{"compound": "Janus SnSSe", "space_group": "P3m1", "method": "LDA", "calculated largest spacing between adjacent energy levels near the Fermi level [eV]": 0.608, "calculated energy gap between occupied and unoccupied states [eV]": 0.608, "measured": "SnSSe (alloy, P-3m1): band gap = 1.59 eV (nanostructure, diffuse reflectance)"}
{"compound": "ordered Ge0.75Si0.25", "space_group": "Cm, monoclinic", "method": "GFN1-xTB (tight binding)", "calculated largest spacing between adjacent energy levels near the Fermi level [eV]": 0.246, "calculated energy gap between occupied and unoccupied states [eV]": 0.246}
{"compound": "YScInN3", "space_group": "P3m1, trigonal", "system": "La substituting for Y (site 1 of 2), substitution level 1/6", "method": "PBEsol", "calculated largest spacing between adjacent energy levels near the Fermi level [eV]": 0.920, "calculated energy gap between occupied and unoccupied states [eV]": 0.920}
{"compound": "Cd3Zn3Se2Te4", "space_group": "P3m1", "system": "neutral Te interstitial, 36-atom cell", "method": "r2SCAN", "calculated largest spacing between adjacent energy levels near the Fermi level [eV]": 0.915, "calculated energy gap between occupied and unoccupied states [eV]": 0.915}
{"compound": "ordered GeS0.5Te0.5", "space_group": "Pm, monoclinic", "system": "neutral Te vacancy defect, +0.8% biaxial strain in the (001) plane of the ordered structure, 32-atom supercell", "method": "r2SCAN", "calculated largest spacing between adjacent energy levels near the Fermi level [eV]": 0.500, "calculated energy gap between occupied and unoccupied states [eV]": 0.500}
{"compound": "rhombohedral sodium hexafluoroarsenate", "space_group": "R-3, rhombohedral", "system": "P substituting for As, substitution level 1/4", "method": "WC", "calculated largest spacing between adjacent energy levels near the Fermi level [eV]": 4.909, "calculated energy gap between occupied and unoccupied states [eV]": 4.909}
{"compound": "β-germanium nitride", "method": "RPBE", "calculated largest spacing between adjacent energy levels near the Fermi level [eV]": 2.229, "calculated energy gap between occupied and unoccupied states [eV]": 2.229}
{"compound": "CaCl2-type germania", "system": "at a (100) biaxial strain of -1%", "method": "HSEsol", "calculated largest spacing between adjacent energy levels near the Fermi level [eV]": 3.599, "calculated energy gap between occupied and unoccupied states [eV]": 3.599, "measured": "unstrained GeO2 (rutile, P42/mnm): band gap = 4.68 eV (10 K, optical absorption)"}
{"compound": "CaCuF4", "space_group": "I4/mcm", "system": "S substituting for F, 1 in 16", "method": "LDA+U", "remark": "doubtful", "calculated largest spacing between adjacent energy levels near the Fermi level [eV]": 2.643, "calculated energy gap between occupied and unoccupied states [eV]": 0.069}
{"compound": "Pd3P2S8", "space_group": "P-3m1", "method": "HSE06@PBE", "calculated largest spacing between adjacent energy levels near the Fermi level [eV]": 2.544, "calculated energy gap between occupied and unoccupied states [eV]": 2.544, "measured": "band gap = 2.2 eV"}
{"compound": "ScInN2", "space_group": "R-3m", "method": "r2SCAN", "calculated largest spacing between adjacent energy levels near the Fermi level [eV]": 2.322, "calculated energy gap between occupied and unoccupied states [eV]": 2.322}
{"compound": "ordered GaSe0.5S0.5", "system": "neutral Ga vacancy defect (next to 1 Ga and 3 Se) in a sheet, periodic cell with 36 atoms", "method": "HSE06+D3(BJ)", "calculated largest spacing between adjacent energy levels near the Fermi level [eV]": 1.869, "calculated energy gap between occupied and unoccupied states [eV]": 0.574, "cell spin magnetic moment [μ_B]": 1, "largest local magnetic moment (spin contribution) [μ_B]": 0.260}